First-principles data

| Compound | Space group | System | Theory | Remark | Result | experimental value |
|---|---|---|---|---|---|---|
| cubic Na<sub>2</sub>TaNbO<sub>6</sub> | Fm-3m, #225 | - | HSE06@PBE | - | calculated electronic band gap 3.71 eV | - |
| Hf3AlN | Cmcm | C substituting for N, 1 in 6 | PBEsol | - | N(E) within ~0.4 eV of E<sub>F</sub> 0.511 states/eV per atom | - |
| Ga2TeSe | P3m1 | sheet, 3 layers | PBE+D3+SOC | - | calculated E<sub>g</sub> (direct) 0.760 eV | GaTe0.5Se0.5 (alloy, monoclinic, C2/m): band gap = 1.8 eV (nanostructure, photoluminescence) |
| rhombohedral ordered HgS<sub>0.6</sub>Te<sub>0.4</sub> | R3m, #160 | (11-20) slab, 6.6 Å slab | PBE | - | calculated electronic band gap 1.01 eV | - |
| SnGeO4 | Cmmm | (010) surface, 9.8 Å film | PBEsol | - | electron affinity χ 6.25 eV | - |
| monoclinic ordered MgI<sub>1.25</sub>Br<sub>0.75</sub> | Cm, #8 | sheet, number of layers: 1 | rSCAN | doubtful: it includes the strain energy of another functional's geometry | heat of formation -1.52 eV per atom | - |
| 15R-SiC | R3m | - | HSE06 | - | calculated largest energy gap near the Fermi level 2.859 eV; calculated energy gap between occupied and unoccupied states 2.859 eV | band gap = 3.0 eV (15R, indirect) |
| monoclinic Mg<sub>2</sub>CdZn<sub>2</sub>O<sub>5</sub> | Cm, #8 | - | HSE06@PBE | - | calculated largest energy gap near the Fermi level 2.172 eV; calculated energy gap between occupied and unoccupied states 2.172 eV | - |